Calculated properties

compound & symmetry & case & theory & remark & result & lab value \\
\hline
LuNi₄Al intermetallic & F4̄3m & - & HSE12s & without LO-TO splitting & ω_max(Γ) 349 cm⁻¹ & - \\
Ni2Si3 & P63/mmc & - & HSE06 & - & N(E) within ~0.2 eV of EF 0.218 states/eV per atom & - \\
lithium scandium tantalum oxide (LiSc₂TaO₆) & R3 & biaxially strained by +1.5% in the (0001) plane & r2SCAN & without LO-TO splitting & ω_max(Γ) 736 cm⁻¹ & - \\
La₂NiGa intermetallic & P4/mmm & - & r2SCAN & - & N(E) within ~0.2 eV of EF 0.733 states/eV per atom; average vF 3.894 10⁵ m/s; Drude plasma energy ħω_p averaged over directions 3.932 eV; free-carrier plasma energy in the ab plane 3.988 eV; direction-averaged ρλ 14.64 10⁻¹⁶ Ω m²; bulk resistivity × MFP, basal plane 13.90 10⁻¹⁶ Ω m² & - \\
calcium gold manganese silicide (CaAuMnSi₂) & I4̄m2 & - & optB88-vdW & - & enthalpy of formation -0.4 eV per atom & - \\
MgMo2O4 & Fd-3m & at 3 GPa & r2SCAN & - & minimum optical phonon frequency ω_min at the Γ point (imaginary modes negative) -539.9 cm⁻¹ & - \\
Na4KI5 & Immm & - & PET-OMat-S (machine-learned potential) & - & minimum optical phonon frequency ω_min at the Γ point (imaginary modes negative) 27.98 cm⁻¹ & - \\
VCu3 & Pm-3m & - & PBEsol & - & minimum optical phonon frequency ω_min at the Γ point (imaginary modes negative) 166.8 cm⁻¹ & - \\
Ba₃Cd₃SbAs₂H₃ & R3 & - & WC & - & enthalpy of formation -0.7 eV per atom & - \\
TaPt2 & Cmcm & +0.75% uniaxial strain along [100] & r2SCAN & - & N(E) within ~0.2 eV of EF 0.357 states/eV per atom; energy difference ΔE with respect to the unstrained lattice 0.964 meV per atom; stress along the uniaxial loading direction (positive for tension) 2.586 GPa & - \\
TiTaCr₄ intermetallic & F4̄3m & - & r2SCAN & - & a 6.856 angstrom; density ρ 9.004 g/cc; mean NN distance 2.563 angstrom & - \\
titanium gallium silicide (TiGaSi) & Cmcm & - & PET-OMAD-S (machine-learned potential) & - & Hill shear modulus 85.46 GPa; modulus of elasticity (Hill average) 206.8 GPa; isotropic Poisson ratio (VRH) 0.210; longitudinal acoustic velocity (polycrystalline average) 6.510 km/s; transverse wave speed cT in a polycrystalline solid 3.945 km/s; Debye temperature derived from elastic moduli 530.0 K & - \\
chalcopyrite MgSiAs₂ & I4̄2d & at 2 GPa & r2SCAN+D3(BJ)-ATM & - & minimum optical phonon frequency ω_min at the Γ point (imaginary modes negative) 80.50 cm⁻¹; average ε∞ 8.577; directionally averaged long-wavelength refractive index 2.929 & - \\
CdGa₂O₄ spinel & - & - & PBEsol & without LO-TO splitting & ω_max(Γ) 692 cm⁻¹ & - \\
Nb2Ni & Fmmm & - & PBEsol & - & N(E) within ~0.2 eV of EF 0.813 states/eV per atom; average vF 4.551 10⁵ m/s & - \\
Hg₅S₃SeTe & R3m & - & Stillinger-Weber (force field) & without LO-TO splitting & ω_max(Γ) 340 cm⁻¹ & - \\
vanadium tungsten oxide (V₆WO₁₂) & R3̄ & keeping the In₆WO₁₂ lattice & PBEsol & doubtful: two programs disagree under PBEsol & maximum local spin moment 1.544 μB & - \\
SnSi2 & Imma & -0.75% biaxial strain in the (001) plane & r2SCAN & - & cell volume per atom 24 A^3/atom & - \\
Ta₈Ag intermetallic & I4/mmm & - & optPBE-vdW & - & cell volume per atom 18 A^3/atom & - \\
Ca₂CdAsSb & Cmc2₁ & - & LDA & doubtful & electron band mass 0.14 m_e & - \\
CdAgGaSe₂S & P1 & - & PBEsol & - & enthalpy of formation -0.5 eV per atom & - \\
SiGeC3 & Cm & - & GLLB-SC & - & directionally averaged hole effective mass (harmonic mean) 0.346 m_e & - \\
kyawthuite (SbBiO₄) & - & - & PBEsol & - & enthalpy of formation -1.4 eV per atom & - \\
magnesium titanium oxide (Mg₂TiO₄) & C2/m & keeping the Mg₂ZrO₄ lattice & HSE06 & - & calculated electronic band gap 4.1 eV & - \\
monoclinic CaC₂-III & - & - & HSE06 & - & cell volume per atom 16 A^3/atom & CaC2 (P-1): volume = 16.32 Å³/atom (diffraction) \\
lithium magnesium hydride (LiMgH₃) & R3c & under +1.5% shear between [112̄0] and [11̄00] & r2SCAN & - & energy difference ΔE with respect to the unstrained lattice 0.230 meV per atom; stress in shear 0.525 GPa & - \\
LuScB4 & Pmmm & - & PET-OMat-S (machine-learned potential) & - & highest phonon frequency at q = 0 for the cell used in the calculation 764.2 cm⁻¹; ΔE_mix vs. P6/mmm ScB₂ and P6/mmm LuB₂ 10.87 meV per atom & - \\
strontium nickel silicide (SrNi₂Si₂) & I4/mmm & biaxially strained by -3.6% in the (001) plane & MACE-MPA-0 (machine-learned potential) & - & energy difference ΔE with respect to the unstrained lattice 18.51 meV per atom; mean in-plane stress σ∥ (positive = tensile) -4.682 GPa & - \\
Ag₃CuAl₂ intermetallic & P3m1 & - & PET-OMat-S (machine-learned potential) & - & Hill shear modulus 27.52 GPa; modulus of elasticity (Hill average) 75.09 GPa; elastic stiffness c11 130.4 GPa; elastic stiffness c12 72.24 GPa; elastic stiffness c13 67.79 GPa; elastic stiffness c33 157.1 GPa & - \\
HfSiC2 & Pmc21 & - & r2SCAN & doubtful & enthalpy of formation -0.3 eV per atom & - \\
potassium silver zirconium selenide (KAg₃ZrSe₄) & P4̄3m & - & r2SCAN+D3(BJ)-ATM & without LO-TO splitting & ω_max(Γ) 286 cm⁻¹ & - \\
barium rhodium boride (BaRh₃B₂) & P6/mmm & biaxially strained by -2% in the (0001) plane & HSE06 & - & calculated electronic band gap 0.0 eV & - \\